Computed values

crystal, symmetry, system, theory, remark, result, experimental value
ordered GaSb0.25As0.75, No. 215, -, PET-OMat-S (machine-learned potential), -, shear modulus (Hill average) 35.08 GPa; Young's modulus (Hill average) 86.55 GPa; energy of mixing from GaSb and GaAs in the F-43m structure 22.48 meV/atom; Poisson's ratio (Hill average) 0.234; Vickers hardness (empirical estimate) 5.297 GPa; longitudinal speed of sound in a polycrystal 4.439 km/s, -
heazlewoodite (Ni3S2), -, "(0001) face, slab thickness = 9.5 Å", r2SCAN meta-GGA, -, density of states within about 0.2 eV of the Fermi level 0.797 states/eV per atom, -
ordered In0.75Ga0.25S, No. 8, "2D slab, layer count 2", SevenNet-l3i5+D3(BJ) (machine-learned potential), -, cleavage energy 0.26 J/m², -
ordered W0.5Mo0.5Se2, No. 187, "neutral Se-on-Mo antisite, vs. pure elements, 24 atoms/cell", DFT (PBEsol), doubtful: it includes the strain energy of another functional's geometry, defect formation energy 5.10 eV, -
(010)-oriented Ga3As2Sb surface, No. 44, slab thickness = 6.3 Å, DFT (PBE), -, surface energy 0.57 J/m², -
(010)-oriented AlInO3 surface, No. 9, slab thickness = 12.3 Å, DFT (PBE), -, ionization potential 6.51 eV, -
ordered Sn0.5Ge0.5, No. 186, "P incorporated on the Ge sublattice, 25% P-doped", DFT-LDA, -, calculated gap between filled and empty levels 0.000 eV, -
Mg3S2Se, P3m1, "Bi substituting for S (site 2 of 2), 1 in 8", r2SCAN+D3(BJ), "doubtful: the moment doesn't fit the electron count, so bands are partly filled on this k-mesh", net spin moment of the cell 0.778 μB; largest spin moment on one atom 0.396 μB, -
cuprostibite (Cu2Sb), -, "neutral Cu-on-Sb antisite, 24-atom host supercell, Sb-rich regime", r2SCAN meta-GGA, doubtful: it includes the strain energy of another functional's geometry, defect formation energy 1.12 eV, -
SnGeO4, Cmmm, "(100) surface, 6.5 Å film", HSE06 hybrid DFT, -, calculated smallest direct gap 2.678 eV, -
B2 FeRh, Pm-3m, "Mn substituting for Fe, 25% Mn", DFT (PBEsol), -, density of states within about 0.4 eV of the Fermi level 0.939 states/eV per atom; spin polarisation near the Fermi level -31.11 %; net spin moment of the cell 17.27 μB; largest spin moment on one atom 3.517 μB, -
PdTiSi2, No. 31, "neutral Ti-on-Si antisite (next to 4 Pd, 4 Si and 3 Ti), 32 atoms/cell", r2SCAN meta-GGA, -, density of states within about 0.4 eV of the Fermi level 0.445 states/eV per atom, -
β-GaS, P63/mmc, "sheet, 4 layers", HSE06@PBE, -, calculated band gap 2.45 eV, "GaS (hexagonal layered, P63/mmc): optical gap 3.02 eV (few layers, film, 2 layers, UV-visible absorption spectroscopy)"
ordered AgAsS1.5Te1.5, No. 8, -, PET-OMat-S (machine-learned potential), -, energy of formation 0.04 eV per atom, -
InAlN2, P3m1, under +1% of biaxial strain in the (0001) plane (on the ordered crystal's own axes), DFT (PBEsol), -, lattice constant a 3.340 Å; lattice constant c 5.407 Å, -
SiC, No. 187, "Ga incorporated on the Si sublattice (site 1 of 2), substituted fraction x = 1/18", rev-vdW-DF2, "doubtful: the moment doesn't fit the electron count, so bands are partly filled on this k-mesh", calculated widest gap near the Fermi level 1.337 eV; calculated gap between filled and empty levels 0.000 eV, "undoped SiC (hexagonal, P63mc): band gap 3.0 eV (293 K)"
(010)-oriented Zn2CrTe3 surface, No. 44, slab thickness = 19.8 Å, revPBE, -, work function 4.75 eV, -
(110)-oriented zircon-type BTaO4 surface, -, slab thickness = 8.8 Å, DFT (PBEsol), -, electron affinity 4.67 eV, -
Bi2S3, -, "P substituting for S (3-fold site) in a sheet, 8.33% P", HSE06 hybrid DFT, -, calculated widest gap near the Fermi level 1.062 eV; calculated gap between filled and empty levels 0.267 eV; net spin moment of the cell 1 μB; largest spin moment on one atom 0.198 μB, -
SnSiGe2, P3m1, "neutral Ge vacancy (site 6 of 6), 36-atom cell, from the pure elements", r2SCAN meta-GGA, doubtful: it includes the strain energy of another functional's geometry, defect formation energy 1.86 eV, -
MgAg, P4/mmm, "Pt substituting for Ag, under +1.5% of biaxial strain in the (001) plane, 1 in 16", DFT (PBE), -, lattice constant a 3.383 Å; lattice constant c 3.242 Å; mean distance from the doped site to its 14 nearest neighbours 3.041 Å; change in volume per atom -1.094 %, -
(100)-oriented ZrO2 surface, No. 137, slab thickness = 7.2 Å, DFT (PBE), doubtful: it includes the strain energy of another functional's geometry, surface energy 0.89 J/m², "ZrO2 (tetragonal, P42/nmc): mean surface energy 0.9 J/m² (nanostructure, surface enthalpy, nanocrystalline samples, area from XRD crystallite size, oxide melt solution calorimetry)"
ordered Ga0.5Al0.5P0.5Sb0.5, No. 160, "neutral Ga-on-Al antisite, 28 atoms/cell", DFT (PBE), -, density of states within about 0.4 eV of the Fermi level 0.054 states/eV per atom, -
As2Se3, No. 12, -, r2SCAN+rVV10, -, volume 24.2 Å³ per atom, volume 23.13 Å³/atom (diffraction)
BiTlSeTe, No. 160, "neutral Bi vacancy, vs. pure elements, 28 atoms/cell", PET-OMat-S (machine-learned potential), -, defect formation energy 2.67 eV, -
(100)-oriented Cu2BaAs2 surface, No. 139, slab thickness = 6.3 Å, r2SCAN+D3(BJ), -, surface energy 1.07 J/m², -
Ni7Pt5Fe3Mn, No. 3, -, DFT (PBEsol), -, volume 12.3 Å³ per atom, -
layered Cs3Sb2I9, -, -, DFT (PBE), -, calculated band gap 1.56 eV, band gap 2.05 eV (layered perovskite)
Co2MgO4, No. 63, -, DFT-LDA, -, density 5.970 g/cm³; mean distance to the nearest neighbour 1.883 Å; lattice constant a 2.774 Å; lattice constant b 9.029 Å; lattice constant c 9.161 Å; mean distance from Mg to its 8 nearest neighbours 2.206 Å, -
RuNiGeSi, Pmn21, "(010) surface, 5.5 Å film", r2SCAN meta-GGA, -, mean distance to the nearest neighbour 2.361 Å; distance between the film's outermost nuclei 4.678 Å; shortest distance between two atoms 2.350 Å, -
Li2AgPb, F-43m, -, DFT-LDA, -, calculated band gap 0.00 eV, -
(010)-oriented NbTa2CN2 surface, No. 38, slab thickness = 9.1 Å, PET-OMAD-S (machine-learned potential), -, surface energy 3.23 J/m², -